TaMoRuCo4Rh in Amm2, +3% uniaxial strain along [100]
functional: DFT (r2SCAN)
volume: 13 Å³ per atom

cubic V4GaS8, under biaxial strain of -0.75% in the (001) plane
functional: DFT (r2SCAN)
volume: 17 Å³ per atom
measured: unstrained V4GaS8 (F-43m): volume 17.34 Å³/atom (diffraction)